compound & space group & system & measured & method & remark & calculated electronic band gap [eV] \\
\hline
Ti₂NbN₃ & #164 & +1.2% (0001) biaxial strain & - & rSCAN & - & 0.00 \\
MgCu3 & Cmmm & - & - & AM05 & - & 0.00 \\
MgGeSb2 & Pna21 & - & - & r²SCAN & - & 0.66 \\
cubic perovskite PbSnO₃ & - & - & PbSnO3 (Fd-3m): band gap 2.8 eV (powder, UV-vis diffuse reflectance) & HSE & - & 2.68 \\
PtSTe & P-6m2 & - & - & rev-vdW-DF2 & - & 0.00 \\
Ga4Al3PAs6 & R3m & - & - & GGA-PBEsol & - & 0.77 \\
Pb₂HfZrO₆ & #123 & external pressure of 4 GPa & - & GGA-PBEsol & - & 2.37 \\
BiRuLa₂O₆ & #146 & external pressure of 7.5 GPa & - & HSE & - & 0.00 \\
Cd₂SSe & #115 & -1.5% (001) biaxial strain & - & HSE06@PBE & - & 1.61 \\
SnPSe₃ & #14 & - & band gap 1.73 eV (single crystal) & HSE06@PBE & - & 1.91 \\
Tl3SbS3 & R3m & - & band gap 1.48 eV (direct) & WC & - & 1.08 \\
Co₃Pt₂Cu₃ & #99 & -2% (001) biaxial strain & - & LDA & - & 0.00 \\
ScGa₂In₃N₆ & #12 & under uniaxial strain of +3% in the [001] direction & - & PBE0 & - & 2.59 \\
stibiocolumbite (SbNbO₄) & - & - & band gap 3.12 eV (powder) & HSE06@PBE & - & 4.07 \\
CdPb₄S₅ & #187 & - & - & HSE06@PBE & - & 0.60 \\
In2AsP & P-4m2 & -2% uniaxial strain along [001] & - & PBE+D3 & - & 0.00 \\
ScPb₂NbO₆ & #25 & +1.5% [010] uniaxial strain, lateral dimensions fixed & unstrained ScPb2NbO6 (alloy, Pm-3m): band gap 3.2 eV (optical absorption edge) & r²SCAN & - & 2.74 \\
Ge₃Si & #12 & +1.6% biaxial strain parallel to (100), zero out-of-plane strain & - & GGA-PBEsol & doubtful: the gap is so narrow that the bands may be crossed or inverted & 0.06 \\
Zn₄HgS₅ & #119 & lattice fixed to that of Cd₄HgS₅ & - & PBE0 & - & 2.17 \\
PtSeS & #164 & - & - & vdW-DF-C09 & - & 0.00 \\
CdZn₃O₄ & #8 & under uniaxial strain of -1% in the [100] direction & CdZn3O4 (alloy, P63mc): band gap 2.46 eV (film, near-band-edge luminescence) & HSE06@PBE & - & 1.89 \\
Rb₆AuCuO₂ & #187 & +1.2% (0001) biaxial strain & - & GGA-PBEsol & - & 1.02 \\
Tl₂TeCl₆ & #225 & - & - & PW91 & - & 2.17 \\
AgCuIn₄ & #97 & under uniaxial strain of +2% in the [001] direction & - & GGA-PBEsol & - & 0.00 \\
rock-salt GeSe & #225 & +3% biaxial strain parallel to (001), zero out-of-plane strain & unstrained GeSe (orthorhombic): band gap 1.2 eV (approximate value) & GGA-PBEsol & - & 0.00 \\
Ga₆PAs₅ & #156 & - & - & HSE06@PBE & - & 1.67 \\
ScFeGe & #189 & antiferromagnetic order between adjacent (0001) planes & - & LDA & - & 0.00 \\
hexagonal LiO & #194 & +0.75% (0001) biaxial strain & unstrained LiO (P63/mmc): optical gap 3.0 eV (powder, 295 K, UV/Vis diffuse reflectance) & GW (G0W0@PBE) & - & 5.34 \\
Mg₂ZnO₃ & #164 & under uniaxial strain of +1.6% in the [0001] direction & - & r²SCAN & - & 3.78 \\
Au₃Ag₂Sn & #12 & -1.5% (001) biaxial strain & - & r²SCAN & - & 0.00 \\
CsAuO & Cmcm & - & - & GGA-PBEsol & - & 1.51 \\
SiGe & #51 & - & Si0.5Ge0.5 (alloy, amorphous): optical gap 1.43 eV (film, hydrogenated a-Si,Ge:H, about 50 at.% Ge, magnetron sputtered, Tauc plot) & HSE06@PBE & - & 0.86 \\